DFT results

r²SCAN run on Y2SnN [R-3m] finished: V/N = 20.8 Å³ per atom
SevenNet-0 (machine-learned potential) run on olivine Mg2SiO4 finished: V/N = 10.7 Å³ per atom; vs experimental value: volume 10.31 Å³/atom (77 K, diffraction)
PET-OMat-S (machine-learned potential) run on NbCo3C4 [Pm-3m] finished: V/N = 9.1 Å³ per atom
r²SCAN run on Co3PtPd2 [C2/m] finished: V/N = 13.2 Å³ per atom
r²SCAN run on Bi2O3 [Pbcn] finished: V/N = 17.6 Å³ per atom; vs experimental value: Bi2O3 (P-421c): volume 16.88 Å³/atom (diffraction)
r²SCAN run on Zn3Al2Te6 [R3] finished: V/N = 30.4 Å³ per atom
r2SCAN+D3(BJ) run on Bi4Sb2Se4S2Te3 [P-1] finished: V/N = 29.6 Å³ per atom
BEEF-vdW run on V2MoAl [Ama2] finished: V/N = 14.4 Å³ per atom
GGA-PBEsol run on Sc2SnO2 [I4/mmm] finished: V/N = 16.6 Å³ per atom
mBEEF run on NaMg2InSe4 [Ama2] finished: V/N = 28.2 Å³ per atom
optPBE-vdW run on V2Rh3Pt [Cmmm] finished: V/N = 14.1 Å³ per atom
GGA-PBEsol run on Na5PO4Te [P4/nmm] finished: V/N = 18.9 Å³ per atom